DFT results

Measurements on CrAgSe2 (R3m) find a band gap of 0.5 eV (ordered layered phase, single crystal, optical conductivity from reflectivity). Measurements on CrAgSe2 (R3m) find a smallest direct gap of 0.84 eV (film, 100 nm, optical absorption edge). Calculations on CrAgSe2 [No. 160] with HSE06 yield a computed direct gap Eg^dir of 1.93 eV and a computed band gap with SOC of 1.10 eV.
With HSE06, we obtain for Ga2Si2O7 [No. 14] a computed direct gap Eg^dir of 5.86 eV.
In the lab, CoF3 (R-3c) shows a density of 3.88 g/cm³ (hexagonal). With HSE06, we obtain for CoF3 [No. 167] a computed direct gap Eg^dir of 4.13 eV, a ρ of 3.70 g/cm^3 and a signed distance to the hull of all other phases (positive above) of -165 meV/atom.
With HSE06, we obtain for AlCdSbS [No. 29] a computed direct gap Eg^dir of 1.93 eV.